DFT results

HSE06 hybrid DFT predicts that a Sc6Se5(110) slab (space group C2/m) (film thickness 10.8 Å) has a computed energy band gap of 0.0 eV.

HSE06 hybrid DFT gives the (100) surface of CoVO4 (space group C2/m) (11.0 Å film) a computed energy band gap of 2.9 eV.

HSE06 hybrid DFT gives an ordered Mg0.5Hg0.5S(010) slab (space group Pna21) (film thickness 8.1 Å) a computed energy band gap of 3.0 eV.

DFT (PBEsol) predicts that a PtTa8(100) slab (space group I4/mmm) (film thickness 4.8 Å) has a computed energy band gap of 0.0 eV.

HSE06 hybrid DFT predicts that Mg2PtS4 (space group Imma) has a computed energy band gap of 1.0 eV.

HSE06 hybrid DFT predicts that Ba2Br5PSr2 (space group Immm) has a computed energy band gap of 2.7 eV.

HSE06 hybrid DFT predicts that TiMnO4 (space group P2/c) (remark: not the ground state) has a computed energy band gap of 2.6 eV.

HSE06 hybrid DFT gives a (101)-cut slab of TiZn3Zr2 (thickness ≈ 12 Å, indexed as {310} in the underlying cubic cell) a computed energy band gap of 0.0 eV.

Experiment gives PbSe0.5Te0.5 (alloy, Fm-3m) a band gap of 0.3 eV (300 K, optical gap). HSEsol gives ordered PbSe0.5Te0.5 (space group Pmn21) a computed energy band gap of 0.9 eV.

HSE06 hybrid DFT predicts that a (10-11) film of YSi2 (about 8 Å thick, with Sn for the outermost Si) has a computed energy band gap of 0.0 eV.

DFT (PBEsol) predicts that Al3Ga2Zn2 (space group C2/m) has a computed energy band gap of 0.0 eV.

BEEF-vdW predicts that FeIr2Rh (space group I-4m2) has a computed energy band gap of 0.0 eV.

HISS+SOC predicts that a HgMg2S4Zn(100) slab (space group I-42m) (film thickness 5.7 Å) has a computed energy band gap of 3.4 eV.

r2SCAN+D3(BJ) gives La2O6SnSr (space group P21/c) a computed energy band gap of 2.5 eV.

PBEsol+DMFT predicts that FeGa2Ir3 (space group P4/mmm) has a computed energy band gap of 0.0 eV.

HSE06 hybrid DFT predicts that the (0001) surface of Ni6Zn8Ga (space group R-3) (9.7 Å film) has a computed energy band gap of 0.0 eV.